Computed values

TiPBr (space group P-6m2), +1.5% isotropic strain within the (0001) plane
functional: rVV10
lattice constant a: 3.740 Å
lattice constant c: 11.91 Å
density: 3.655 g/cm³
mean distance to the nearest neighbour: 2.538 Å
shortest distance from Br to its first shell of neighbours: 2.717 Å
longest distance from Br to its first shell of neighbours: 2.717 Å

Ag4ClI3 (space group P3m1)
functional: PBE+D3(BJ)
mean electron effective mass: 0.24 m_e

PtMn intermetallic (space group P4/mmm), +1% uniaxial strain parallel to [001]
functional: DFT (PBEsol)
computed band gap: 0.0 eV
experiment: unstrained PtMn (P4/mmm): band gap = 0 eV (metallic, no gap)

2H-WSe2 (space group P63/mmc), +0.5% isotropic strain within the (0001) plane
functional: PBE+D3(BJ)
strain normal to the (0001) plane: -0.191 %

CoAuIn2 intermetallic (space group Cmmm), +2% isotropic strain within the (100) plane
functional: DFT (PBE)
remark: doubtful: the average over energy may be far from the value at the Fermi level itself, and can even change the other way
density of states within about 0.4 eV of the Fermi level: 0.661 states/eV per atom
spin polarisation near the Fermi level: -42.96 %

magnesium cadmium zinc telluride MgCd3Zn2Te6 (space group P3m1), +1% isotropic strain within the (0001) plane
functional: PBE0@PBE
computed band gap: 2.4 eV

HfGe2SiO8 (space group P3), +1.2% isotropic strain within the (0001) plane
functional: CHGNet 0.3.0 (machine-learned potential)
volume: 20 Å³/atom

TaMoS2Se2 (space group P3m1)
functional: SCAN
density of states within about 0.2 eV of the Fermi level: 0.414 states/eV per atom